{"compound": "VNi₂Ge", "space_group": "P2₁/m, #11", "method": "DFT (r2SCAN)", "calculated bandgap energy [eV]": 0.0}
{"compound": "HgSnBi₂", "system": "thin film exposing the (112̄0) face, about 9 Å thick ({110} on the underlying cubic axes), with Cd for the outermost Hg", "method": "HISS", "calculated bandgap energy [eV]": 0.0}
{"compound": "Ti₄H₃F₅", "space_group": "P4̄3m, #215", "method": "hybrid DFT (HSE06)", "calculated bandgap energy [eV]": 0.0}
{"compound": "Hf2TaIr", "space_group": "P4/mmm", "system": "(110) surface, 9.2 Å film", "method": "hybrid DFT (HSE06)", "calculated bandgap energy [eV]": 0.0}
{"compound": "Ga₃Al₂PSb₄", "space_group": "R3m, #160", "system": "(112̄0) surface, 4.2 Å film", "method": "hybrid DFT (HSE06)", "calculated bandgap energy [eV]": 1.9}
{"compound": "Pb4SnS5", "space_group": "C2/m", "experiment": "Pb0.8Sn0.2S (alloy, Pnma): band gap 1.22 eV (295 K, diffuse reflectance)", "method": "mBEEF", "calculated bandgap energy [eV]": 0.6}
{"compound": "MgHgI₂", "system": "thin film exposing the (112̄0) face, about 8 Å thick (on the ordered crystal's own axes), with Br for the outermost I", "method": "HSE06+D3(BJ)", "calculated bandgap energy [eV]": 2.6}
{"compound": "FrTl₂Cl₃", "space_group": "I4/mmm, #139", "system": "(100) surface, 4.7 Å film", "method": "N12-SX", "calculated bandgap energy [eV]": 4.6}
{"compound": "Sc₂Ga₃AlN₆", "space_group": "Cmmm, #65", "system": "(010) surface, 19.2 Å film", "method": "sX-LDA", "calculated bandgap energy [eV]": 1.2}
{"compound": "Ba₂VO₄", "space_group": "Fmmm, #69", "method": "vdW-DF", "calculated bandgap energy [eV]": 0.0}
{"compound": "TiSi₃C₄", "space_group": "Cm, #8", "system": "(010) surface, 4.7 Å film", "method": "r2SCAN+D3(BJ)-ATM", "calculated bandgap energy [eV]": 0.4}
{"compound": "Co4SiGe", "space_group": "Pmn21", "method": "PBEsol+DMFT", "calculated bandgap energy [eV]": 0.0}
{"compound": "Sc₃Pt₂", "space_group": "P3̄m1, #164", "system": "(101̄0) surface, 15.7 Å film", "method": "DFT-LDA", "calculated bandgap energy [eV]": 0.0}
{"compound": "RuFeIr4", "space_group": "Pmmm", "system": "(110) surface, 6.5 Å film", "method": "PBEsol+DMFT", "calculated bandgap energy [eV]": 0.0}
{"compound": "VSn₂", "space_group": "P6₄22, #181", "system": "(0001) surface, 7.3 Å film", "method": "hybrid DFT (HSE06)", "calculated bandgap energy [eV]": 0.0}
{"compound": "HfTiNi2", "space_group": "R-3m", "method": "r2SCAN+rVV10", "calculated bandgap energy [eV]": 0.0}
{"compound": "AgCuNiSn", "space_group": "Ama2, #40", "system": "(100) surface, 8.7 Å film", "method": "DFT (PBEsol)", "calculated bandgap energy [eV]": 0.0}
{"compound": "PdGa", "space_group": "P2₁3, #198", "system": "(001) surface, 12.2 Å film", "method": "DFT (r2SCAN)", "calculated bandgap energy [eV]": 0.0}
{"compound": "IrRh₂Pt", "space_group": "R3̄m, #166", "system": "(112̄0) surface, 12.2 Å film", "method": "hybrid DFT (HSE06)", "calculated bandgap energy [eV]": 0.0}
{"compound": "Zr₃S", "space_group": "I4̄, #82", "method": "hybrid DFT (HSE06)", "calculated bandgap energy [eV]": 0.0}
{"compound": "Rh₅AgIn₄", "space_group": "P4/mmm, #123", "system": "(110) surface, 9.0 Å film", "method": "HSE12s", "calculated bandgap energy [eV]": 0.0}
{"compound": "Mg₂HgZnS₄", "space_group": "I4̄2m, #121", "system": "(100) surface, 11.3 Å film", "method": "hybrid DFT (HSE06)", "calculated bandgap energy [eV]": 3.0}
{"compound": "InGa₃N₂Sb₂", "space_group": "Cm, #8", "system": "(010) surface, 3.8 Å film", "method": "hybrid DFT (HSE06)", "calculated bandgap energy [eV]": 2.5}
{"compound": "Sn₂SiGe₃Se₁₂", "space_group": "P1, #1", "method": "M06-SX", "calculated bandgap energy [eV]": 2.5}